DFT results

- LaYSbTe (space group #160), substitutional Bi impurity at the Sb site, 1/7 substitution: DFT-HSE06 density of states N(E) averaged over approximately EF ± 0.4 eV 0.371 states/eV per atom
- TiAl2 (space group #65): DFT-r2SCAN lattice parameter a 3.915 Å, b lattice parameter 12.09 Å, lattice parameter c 3.980 Å; vs observed: a = 3.959, b = 12.094, c = 4.032 Å (diffraction, on the paper's own axes)
- Sc5Co2 (space group C2/c), (110) surface, 10.8 Å film: DFT-HSE06 E_vac − EF 3.12 eV
- VSe2, 2D sheet: DFT-HSE06 calculated max. energy gap near EF 1.175 eV, calculated energy gap between occupied and unoccupied states 1.175 eV, largest local magnetic moment (spin contribution) 1.248 Bohr magnetons
- ScIrCoIn (space group #216), neutral antisite In on the Sc sublattice, supercell of 32 atoms: DFT-r2SCAN density of states N(E) averaged over approximately EF ± 0.4 eV 0.465 states/eV per atom
- ZrSi2O6 (space group #15), (001) facet, thickness t = 10.2 Å: N12-SX calculated direct gap Eg,dir 5.533 eV
- Cu3AsS4 (space group #121), substitutional Zn impurity at the As site, 1/5 substitution: DFT-r2SCAN density of states N(E) averaged over approximately EF ± 0.4 eV 0.389 states/eV per atom
- Pd2AgSn (space group P4/mmm), neutral Pd interstitial, 32-atom cell: DFT-PBEsol density of states N(E) averaged over approximately EF ± 0.4 eV 0.458 states/eV per atom
- Pb4ZnSnHg2Te8 (space group #12): PET-MAD-S 1.6 (machine-learned potential) GH 14.92 GPa, VRH Young's modulus 40.09 GPa, highest Γ-point phonon frequency of the simulation cell 113.5 cm^-1, Poisson's ratio (Voigt–Reuss–Hill average) 0.344, longitudinal wave velocity of the polycrystalline aggregate 2.796 km s⁻¹, aggregate shear-wave velocity VS 1.364 km s⁻¹
- Hg3AsS4Br (space group #186): DFT-PBEsol lattice parameter a 7.442 Å, lattice parameter c 9.294 Å; vs observed: a = 7.437, c = 9.347 Å (single crystal, 293 K, single-crystal X-ray diffraction)
- TiNb2Ge2 (space group #127): DFT-PBEsol (remark: without LO-TO splitting) highest phonon wavenumber at q = 0 (without LO–TO splitting) 324 cm^-1
- Sc2S3 (space group #70), substitutional Nb impurity at the Sc site (site 1 of 2), 1/16 substitution: DD-RSH-CAM (remark: doubtful) calculated max. energy gap near EF 1.097 eV; vs observed: undoped Sc2S3 (Fddd): band gap 2.8 eV
- Hf3FeRh2 (space group #123), (110) facet, thickness t = 8.8 Å: DFT-PBEsol mean nearest-neighbour distance 2.626 Å, slab thickness between the outermost nuclei 6.996 Å, shortest interatomic contact 2.461 Å
- Ti2N2S (space group #36), (010) facet, thickness t = 8.9 Å: DFT-HSE06 mean nearest-neighbour distance 1.919 Å, slab thickness between the outermost nuclei 8.277 Å, shortest interatomic contact 1.719 Å
- W5Mo (space group #12), (110) facet, thickness t = 9.0 Å: r²SCAN+SOC density of states N(E) averaged over approximately EF ± 0.2 eV 0.643 states/eV per atom
- FeRh2Pt (space group #119), (100) facet, thickness t = 7.6 Å: vdW-DF-C09 (remark: doubtful: it includes the strain energy of another functional's geometry) surface energy γ 2.91 J/m²
- MgPtPd2 (space group P4/mmm), Li substituting for Pd, 1 in 16: DFT-HSE06 density of states N(E) averaged over approximately EF ± 0.4 eV 0.526 states/eV per atom
- Mg2Cd3STe4 (space group Imm2): DFT-r2SCAN average electron effective mass 0.16 m_0
- BaAlAsPO8 (space group P3m1): HISS+SOC density of states N(E) averaged over approximately EF ± 0.4 eV 0.431 states/eV per atom
- Ti4Ni2P3 (space group Amm2), (010) surface, 5.4 Å film: HSEsol (remark: doubtful: it includes the strain energy of another functional's geometry) surface energy γ 2.63 J/m²
- CaAuF4 (space group #140), neutral Au-site vacancy, 24-atom simulation cell, with respect to the elemental phases: PET-MAD-S 1.6 (machine-learned potential) E_f 0.43 eV
- AuCu14Zn (space group #38), neutral N in an interstitial position, 48-atom simulation cell, with respect to the elemental phases: DFT-r2SCAN E_f 1.58 eV
- AuCu5 (space group #65), (100) facet, thickness t = 11.0 Å: r²SCAN+D3(BJ)+SOC (remark: doubtful: it includes the strain energy of another functional's geometry) surface energy γ 2.10 J/m²
- Th3P4-type La3Te4, substitutional Se impurity at the Te site, 1/16 substitution: DFT-PBEsol substitutional energy -0.55 eV
- ZrCu2Ga (space group #194): r²SCAN+SOC density of states N(E) averaged over approximately EF ± 0.4 eV 0.408 states/eV per atom
- TiAgZnIn (space group #99), (110) facet, thickness t = 8.4 Å: PET-MAD-S 1.6 (machine-learned potential) surface energy γ 1.22 J/m²
- Rb2TeO2F4 (space group #87), neutral F-site vacancy, supercell of 36 atoms: DFT-r2SCAN total spin moment ms of the cell 1 Bohr magnetons, largest local magnetic moment (spin contribution) 0.302 Bohr magnetons
- ZnIn2GeN4 (space group #121): DFT-HSE06 calculated energy gap 1.55 eV
- CaPd2NiGa4 (space group #166), (10-10) facet, thickness t = 6.0 Å: DFT-HSE06 (remark: doubtful: it includes the strain energy of another functional's geometry) surface energy γ 1.19 J/m²
- WMo3C2 (space group #3), neutral C-site vacancy (site 4 of 4), 24-atom simulation cell, with respect to the elemental phases: DFT-PBEsol E_f 1.11 eV
- HgZn3S4 (space group P3m1), (11-20) surface, 5.8 Å film: r²SCAN+rVV10 conduction band minimum below the vacuum level 3.89 eV
- MgCdSSe (space group #156), substitutional Sb impurity at the S site (site 3 of 3), 1/9 substitution: r²SCAN+D3(BJ)-ATM calculated energy gap between occupied and unoccupied states 0.320 eV